crystal; symmetry; system; method; remark; result; expt.
BrLaO2Sn; I4mm, #107; -; SevenNet-l3i5+D3(BJ) (machine-learned potential); without LO-TO splitting; highest zone-center phonon 428 cm-1; -
C4H6AuF6N2P; Pa-3, #205; +1% uniaxial deformation along [110]; rVV10; -; uniaxial stress, positive in tension 0.228 GPa; -
BiSbU; P4/nmm, #129; +3.6% (100) biaxial strain; r2SCAN+SOC; -; magnetic moment 0.66 μB/atom; -
FeIn5Y3; P-62m, #189; -; MACE-MPA-0 (machine-learned potential); not the ground state; volume 24.1 Å³/atom; -
pyrochlore Lu2O7V2; Fd-3m, #227; ↑↓↑↓ spin stacking of (001) planes; r²SCAN; -; volume 11.1 Å³/atom; -
Zn4SSe3; Pmm2; -; HSE; -; volume 22.3 Å³/atom; -
AgCu2GaTe4; I-42m, #121; -; GGA-PBEsol; -; theoretical band gap 0.00 eV; -
BiSb5Te9; P3m1, #156; same cell size and shape as InSb5Te9; r2SCAN+D3(BJ); -; "shear modulus (Hill average) 22.57 GPa; Young's modulus (Hill average) 55.92 GPa; elastic constant C11 81.15 GPa; elastic constant C12 20.75 GPa; elastic constant C13 22.87 GPa"; -
GaIrV6; Pm-3, #200; -; r²SCAN; -; "lattice constant a 4.756 Å; density 8.758 g/cm³; mean distance to the nearest neighbour 2.428 Å"; -
Ni2AgAl5; Imm2; -; SevenNet-l3i5 (machine-learned potential); -; volume 14.3 Å³/atom; -
GaRu8; I4/mmm, #139; -; GGA-PBEsol; -; formation energy 0.03 eV/atom; -
BFe5Pb2; I4/mcm, #140; -; r²SCAN; -; formation energy 0.36 eV/atom; -
Ga2MgO6Sn; P-3m1, #164; -; HSE06+D3; -; theoretical band gap 2.13 eV; -
CaFeRaSe6Sr; F-43m, #216; -; r²SCAN; -; volume 27.8 Å³/atom; -
In7AlP8; Amm2; -; GGA-PBEsol; -; lowest optical phonon at the zone centre (negative if imaginary) 52.27 cm⁻¹; -
Co2NiAg3; P3m1; -1% biaxial strain in the (0001) plane; GGA-PBEsol; -; volume 13.5 Å³/atom; -
ordered Hg0.375Zn0.625S0.875Se0.125; P3m1, #156; -; WC; doubtful: it includes the strain energy of another functional's geometry; formation energy -0.54 eV/atom; -
Fe3Co3Ni4; P3m1; -; MACE-MPA-0 (machine-learned potential); without LO-TO splitting; highest zone-center phonon 278 cm-1; -
413 MAX phase AlN3Ti4; -; biaxially strained by +3% in the (10-10) plane, cell otherwise fixed; LDA+U; -; "energy relative to the unstrained cell 29.27 meV/atom; mean in-plane stress, positive in tension 13.27 GPa"; -
ordered Cs0.5Rb1.5PtSb2; Amm2, #38; -; HSE; -; theoretical smallest direct gap 1.314 eV; -
Cl2FLa; R3m, #160; at 4 GPa; rev-vdW-DF2; -; volume 21.3 Å³/atom; -
Au2V; Immm, #71; -; PET-OMat-S (machine-learned potential); "not the ground state; doubtful: it relaxed to a cell whose proportions differ from the given one's by over 8%"; volume 16.8 Å³/atom; Au2V (Cmcm): volume 15.93 Å³/atom (diffraction)
SrCaPt4Sb4; P4mm; -; GGA-PBEsol; -; volume 22.6 Å³/atom; -
RuCoSi; P4/nmm; -; SevenNet-l3i5 (machine-learned potential); -; formation energy -0.41 eV/atom; -